DFT-r2SCAN gives ZnSnBi2 in I-42d (-0.75% uniaxial strain along [001]) a DOS within ~0.2 eV of E_F of 0.056 states/eV per atom, a strain energy of 0.210 meV/atom and an axial stress under uniaxial loading (tensile positive) of -0.254 GPa.
MACE-MPA-0 (machine-learned potential) gives Al3 Cu1 Sc2 in Cm a lowest zone-center optical phonon frequency (negative if imaginary) of 42.98 cm^-1.
WC predicts that Ta2NbW3C3 in P3m1 has a DOS within ~0.2 eV of E_F of 0.334 states/eV per atom.
SCAN+rVV10 gives C4 Hf1 Nb3 in Pm-3m an atomic volume of 11 Å³ per atom.
DFT-PBEsol predicts that Cu1 La1 Y4 in P4/mmm has a basal-plane ρλ of 10.40 10⁻¹⁶ Ω m², a ρ_0λ along c of 23.23 10⁻¹⁶ Ω m², an isotropic Poisson ratio (VRH) of 0.289, a longitudinal sound velocity v_l (polycrystalline) of 3.685 km/s, a transverse acoustic velocity v_T in polycrystalline form of 2.008 km/s and a Debye temperature Θ_D from the average sound velocity of 219.8 K.
PET-OMat-S (machine-learned potential) predicts that Mn3 Pt2 in P4/mmm (-1% uniaxial deformation along [100]) (remark: not the ground state) has an atomic volume of 15 Å³ per atom.
r²SCAN+D3(BJ)-ATM predicts that Ag1 Au2 Rb1 Se2 in C2/m (same cell size and shape as CsAgAu2Se2) has a calculated band gap of 1.7 eV.
HSE06+BSE gives MgB2GeN4 in I-42m (at 8 GPa) an index of refraction at 589 nm (excitons included) of 2.299.
r²SCAN-L gives Na2InGaSe4 in I-4 an atomic volume of 29 Å³ per atom.
DFT-PBEsol predicts that Pt2 Sc1 Y1 in Amm2 has a bulk modulus B of 119 GPa.
DFT (LDA) predicts that Br1 Cl1 Lu1 Sc1 Te2 in Pmm2 ((001)-plane biaxial strain: +3%) has an atomic volume of 30 Å³ per atom.
DFT-HSE06 predicts that CdSnS3 in Pnma has a calculated band gap of 0.7 eV.
PET-OMAD-S+D3(BJ) (machine-learned potential) gives carbon dioxide (CO2) in Pa-3 (remark: without LO-TO splitting) a maximum zone-center phonon frequency (no LO-TO splitting) of 2372 cm^-1. Experiment gives CO2 (alpha-CO2 (cubic), Pa-3) a highest zone-centre phonon of 2344 cm⁻¹ (film, 65 K, infrared transmission spectroscopy).
DFT-r2SCAN predicts that ScRhZn4 in F-43m (+1.2% uniaxial strain along [001]) has a lowest zone-center optical phonon frequency (negative if imaginary) of 96.61 cm^-1.
DFT-r2SCAN gives vanadium aluminum carbide MAX phase (+4.5% [1-100] uniaxial strain, lateral dimensions fixed) a DOS within ~0.2 eV of E_F of 0.593 states/eV per atom, a strain energy of 24.79 meV/atom and an axial stress under uniaxial loading (tensile positive) of 14.24 GPa.
DFT-HSE06 predicts that Co1 Mn1 Se4 Zn2 in P-42m (remark: without LO-TO splitting) has a maximum zone-center phonon frequency (no LO-TO splitting) of 260 cm^-1.